Computed values

| Formula | Space group | experimental value | Theory | Atomic volume [Å³/atom] |
|---|---|---|---|---|
| monoclinic LaLuGa2O6 | No. 15 | - | r2SCAN | 13.7 |
| trigonal CoSi2Bi | No. 147 | - | r2SCAN+rVV10 | 18.6 |
| tetragonal CsMnF4 | No. 85 | volume = 17.45 Å³/atom (293 K, diffraction) | r2SCAN+U | 16.8 |
| triclinic NbP2Se6 | No. 1 | - | r2SCAN+rVV10 | 25.7 |
| hexagonal BaMg3O4 | No. 194 | - | r2SCAN | 11.7 |
| triclinic Au5SbS4 | No. 2 | - | r2SCAN+rVV10 | 22.9 |
| tetragonal Ba2CaMnSe4 | No. 123 | - | r2SCAN | 31.2 |
| TiSiOF6 | P21 | - | r2SCAN+rVV10 | 13.0 |
| orthorhombic K9MnGa4O10(OH)4F4 | No. 21 | - | r2SCAN | 15.8 |
| orthorhombic Ta3CoB3 | No. 63 | - | r2SCAN | 11.0 |
| monoclinic RhTaMoO7 | No. 14 | - | r2SCAN+rVV10 | 11.2 |
| hexagonal MgBe4C2HF | No. 186 | - | r2SCAN | 8.1 |